caesium tetraiodoaluminate (space group #186) by r2SCAN+rVV10 -> cell volume per atom 49.8 Å³/atom
manganese ditelluride (space group #164), double counting: fixed, kelvin: 600 by PBEsol+DMFT at 600 K with a fixed double counting -> magnetic-ion character at the poorer band edge in DMFT, set to 0 if gapless or if a wide band determines the gap 0.0 %
CsRbAgBr₃ (cesium rubidium silver bromide) (space group #63) by HSEsol -> cell volume per atom 35.1 Å³/atom
Be3P2 (space group P42/nmc) by diffusion Monte Carlo on cohesion (with LDA's fixed nodes, against r2SCAN) -> diffusion Monte Carlo correction to the cohesive energy -0.31 eV per atom
PdGa₂Br₈ (palladium gallium bromide) (space group #12) by r2SCAN+rVV10 -> cell volume per atom 31.0 Å³/atom [experiment: volume = 33.46 Å³/atom (diffraction)]
Ti₆AgAu intermetallic (space group #200), (100) facet by DFT (r2SCAN) -> surface formation energy 2.11 J m-2
BaSiO3 (space group Pnma) by DFT (r2SCAN) -> ΔEf -3.22 eV per atom [experiment: BaSiO3 (P212121): formation enthalpy = -389.18 kcal/mol (298 K)]
SrRh₃Pb₂ intermetallic (space group #191) by DFT (r2SCAN) -> cell volume per atom 22.0 Å³/atom
Li₃V₅O₈ (lithium vanadium oxide) (space group #3) by r2SCAN+U -> net magnetic moment μ 0.00 Bohr magnetons per atom
c-Zr3N4 (space group I-43d) by DFT (r2SCAN) -> calculated direct band gap 1.01 eV [experiment: band gap = 1.6 eV (cubic Th3P4 type, direct; spectroscopy combined with theory, soft X-ray spectroscopy)]
LiOH·H2O (space group Cm) by r2SCAN+rVV10 -> cell volume per atom 7.4 Å³/atom [experiment: LiH3O2 (C2/m): volume = 7.59 Å³/atom (diffraction)]
silver monoiodide (space group #59) by DFT (r2SCAN) -> cell volume per atom 34.5 Å³/atom [experiment: AgI (P6mm): volume = 34.45 Å³/atom (diffraction)]
K₄CuO₄ (potassium copper oxide) (space group #87) by DFT (r2SCAN) -> density 2.95 g/cm³, energy relative to competing phases 67 meV/atom, crystal binding energy relative to isolated atoms 3.20 eV per atom
Ti₇O₁₀ (titanium oxide) (space group #12) by DFT (r2SCAN) -> net magnetic moment μ 0.00 Bohr magnetons per atom
Li₃MnPS (space group #129), element: Mn by PBEsol+U+V (U and V by linear response) -> PBEsol+U+V band gap 1.62 eV
Rb₃Ru₂Br₉ (rubidium ruthenium bromide) (space group #160) by DFT (r2SCAN) -> ΔEf -1.12 eV per atom
Na2Al2Ti3O9 (space group P-3m1) by DFT (r2SCAN) -> cell volume per atom 12.3 Å³/atom
Tl₂CdBr₄ (thallium cadmium bromide) (space group #132) by DFT (r2SCAN) -> density 5.76 g/cm³, energy relative to competing phases 55 meV/atom, crystal binding energy relative to isolated atoms 2.49 eV per atom
Cs₃Co₂O₅ (cesium cobalt oxide) (space group #40) by r2SCAN+rVV10 -> cell volume per atom 20.8 Å³/atom
NbMo₃Mn₃ intermetallic (space group #187) by r2SCAN+rVV10 -> ΔEf 0.06 eV per atom
LiLaS₂ (lithium lanthanum sulfide) (space group #119) by hybrid DFT (HSE06) -> cell volume per atom 21.9 Å³/atom
RbDyO₂ (rubidium dysprosium oxide) (space group #166) by hybrid DFT (HSE06) (remark: 4f levels left out) -> calculated E_gap 5.07 eV
Pt₂Te₃ (platinum telluride) (space group #167) by optB86b-vdW -> ΔEf -0.25 eV per atom
CaTi₃Bi₄ intermetallic (space group #69) by hybrid DFT (HSE06) -> calculated E_gap 0.00 eV
Ca₄FeO₅ (calcium iron oxide) (space group #12) by r2SCAN+U+rVV10 -> net magnetic moment μ 0.00 Bohr magnetons per atom
LaCuSeS (space group P1) by DFT (r2SCAN) -> density 5.94 g/cm³, energy relative to competing phases 18 meV/atom, crystal binding energy relative to isolated atoms 4.95 eV per atom
Pt4Sn6As3Te3 (space group R3) by DFT (r2SCAN) -> density 8.73 g/cm³, energy relative to competing phases 52 meV/atom, crystal binding energy relative to isolated atoms 4.02 eV per atom, DOS at the Fermi level 0.24 per eV per atom
ordered Cs₀.₅Li₀.₅AsO₃ (space group #1) by DFT (r2SCAN) -> density 3.83 g/cm³, crystal binding energy relative to isolated atoms 4.16 eV per atom
VNBr₂ (space group #59) by r2SCAN+rVV10 -> calculated direct band gap 1.91 eV
Rb₈(O₂)Br₆ (space group #139) by r2SCAN+rVV10 -> cell volume per atom 39.1 Å³/atom
BaRu₂O₅F₂ (space group #5) by DFT (r2SCAN) -> largest altermagnetic band splitting 0.32 eV, average AM spin splitting 0.080 eV, altermagnetic (AM) stabilisation energy ΔE = min(E_non-AM) − min(EAM) -0.2 meV per magnetic atom
sodium tetraiodoindate (space group #22) by DFT-PBE -> density 1.90 g/cm³, energy relative to competing phases 21 meV/atom, crystal binding energy relative to isolated atoms 2.21 eV per atom